First-principles data

orthorhombic gallium vanadium sulfide (GaVS₄) (No. 63), (110) surface, slab thickness = 16.9 Å by DFT-HSE06 → calculated band gap 1.5 eV
SnSi3 (Cm) by DFT-HSE06 → calculated band gap 0.7 eV
monoclinic SnSSe (No. 11) by HSE06@PBE → calculated band gap 1.4 eV [measured: SnSSe (alloy, P-3m1): band gap = 1.59 eV (nanostructure, diffuse reflectance)]
monoclinic Li₄TaBiNb₂O₁₂ (No. 5) by DFT-PBEsol → calculated band gap 1.5 eV
orthorhombic lutetium tantalum niobium oxide (Lu₂TaNbO₈) (No. 71) by HSE06@PBE → calculated band gap 4.4 eV
trigonal intermetallic InAuNiSn (No. 156), (112̄0) surface, slab thickness = 8.4 Å by vdW-DF2 → calculated band gap 0.0 eV
orthorhombic hafnium tungsten oxide (HfWO₄) (No. 65), (100) surface, slab thickness = 10.1 Å by DFT-r2SCAN → calculated band gap 0.0 eV
hexagonal niobium molybdenum nitride (NbMoN₂) (No. 187) by optB88-vdW → calculated band gap 0.0 eV
α-quartz SiO₂ (No. 152), (0001) surface, slab thickness = 9.2 Å by HSEsol → calculated band gap 5.3 eV [measured: bulk SiO2 (quartz, P3121): band gap = 9.0 eV (approximate)]
monoclinic Ni₃Se₄, (001) surface, slab thickness = 5.3 Å by DFT-PBEsol → calculated band gap 0.0 eV [measured: bulk Ni3Se4 (C2/m): band gap = 0 eV (metallic, no gap)]
PbSn3O4 (Amm2), sheet, 2 layers by HSEsol → calculated band gap 1.7 eV
monoclinic In₃P₂As (No. 8) by DFT-HSE06 → calculated band gap 1.2 eV
cubic ReSTe (No. 216), (110) surface, slab thickness = 8.8 Å by DFT-HSE06 (remark: doubtful: the k-mesh, or the interpolation on it, may be too coarse) → calculated band gap 0.0 eV
3R-MoSe₂ (No. 160) by HSE06@PBE → calculated band gap 1.2 eV [measured: MoSe2 (3-layer polytype, R3m): optical gap = 1.4 eV (nanostructure, 2 layers, 4 K, photoluminescence)]
gamma′-Fe4N (Pm-3m) by DFT-PBE → calculated band gap 0.0 eV
monoclinic ordered Ge₀.₄Si₀.₆ (No. 12), (100) surface, 9.8 Å layer with hydrogen surface passivation by PBE0@PBE → calculated band gap 2.2 eV
diamond cubic Si (No. 227), (110) surface, 9.7 Å layer with hydrogen surface passivation by rev-vdW-DF2 → calculated band gap 1.2 eV [measured: bulk Si (adamantine, Fd-3m): band gap = 1.12 eV (300 K)]
NbS2 (P42/mnm) by DFT-PBEsol → calculated band gap 0.0 eV [measured: NbS2 (2H, P63/mmc): band gap = 0 eV (a metal, no gap)]
orthorhombic MgGeAsP (No. 24) by LAK → calculated band gap 1.9 eV
orthorhombic TlGaTeSe (No. 46) by GW (G0W0 from PBE) → calculated band gap 0.8 eV
In2GaAl2P5 (R3m) by DFT-HSE06 → calculated band gap 1.9 eV
tetragonal In₂AlP₂Sb (No. 107), (100) surface, slab thickness = 7.4 Å by DFT-PBE → calculated band gap 0.0 eV
rhombohedral GeBi₂Te₄ (No. 166) by rVV10 → calculated band gap 0.5 eV [measured: band gap = 0.2 eV]
rutile-type ZrO2 (P42/mnm), (100) surface, 9.8 Å film by DFT-PBE → calculated band gap 3.9 eV [measured: bulk ZrO2 (phase not stated): band gap = 5.8 eV (indirect)]
orthorhombic intermetallic LaAu (No. 63) by vdW-DF → calculated band gap 0.0 eV
orthorhombic intermetallic Ir₂Pd₃ (No. 71) by DFT-PBEsol → calculated band gap 0.0 eV
monoclinic calcium beryllium phosphide (CaBe₂P₂) (No. 12) by HSE06@PBE → calculated band gap 1.5 eV
NaBiS2 (Fdd2), (010) surface, 5.8 Å film by HSE06@PBE → calculated band gap 1.5 eV [measured: NaBiS2 (alloy, Fm-3m): band gap = 1.4 eV (nanostructure, optical absorption)]
tetragonal ordered PbSi₁.₅Ge₂.₅ (No. 119) by DFT-r2SCAN → calculated band gap 0.0 eV
tetragonal TiSiO₄ (No. 109), (110) surface, slab thickness = 6.6 Å by RPBE → calculated band gap 2.1 eV
monoclinic gallium niobium oxide (GaNbO₄) (No. 12), (001) surface, slab thickness = 18.9 Å by HSE06@PBE → calculated band gap 5.3 eV
monoclinic MgZn₃S₃Se (No. 8), (010) surface, slab thickness = 9.7 Å by HSE06+D3(BJ) → calculated band gap 3.7 eV